First-principles data

L21 SnCo2Mn was studied in OFR2, where its total magnetic moment per atom equals 1.26 μB/atom. Experiment gives it a net moment of 1.26 μB/atom (at 5 K, by SQUID magnetometry, on a polycrystal). Within hybrid DFT (HSE06), Hg2Cu9Ge [P4/mmm] is found to have a formation energy per atom of 0.03 eV per atom. Hf2NbCr3N6 [P3m1] (at 7.5 GPa) was studied in DFT (PBEsol), where its unit cell dimension a equals 3.052 Å, its unit-cell edge length c equals 14.21 Å, its ρ_calc equals 9.995 g/cm³, its mean NN distance equals 2.097 Å, its shortest Nb nearest-neighbour distance equals 2.183 Å and its maximum distance from Nb to its first-shell neighbors equals 2.189 Å. Within DFT (LDA), a 2D form of ordered As2S1.5Te1.5 (remark: doubtful) is found to have a direction-averaged hole mass mh (harmonic mean) of 0.273 m_e. Al4CoRu5 [P4/mmm] was studied in DFT (r2SCAN) (remark: doubtful), where its volume equals 13.2 Å^3/atom. rock-salt ZnO (-1.5% strain along [111], no Poisson relaxation) was studied in HSEsol, where its average electron effective mass equals 0.23 m_e. When unstrained ZnO (P63mc) is measured, the electron mass is 0.24 mₑ. fluorite-type GeO2 was studied in SevenNet-l3i5 (machine-learned potential), where its energy per atom referenced to the C2/m structure equals 572.4 meV per atom. Within PET-MAD-S 1.6+D3(BJ) (machine-learned potential), VCuF6 [R-3] is found to have a volume of 11.6 Å^3/atom.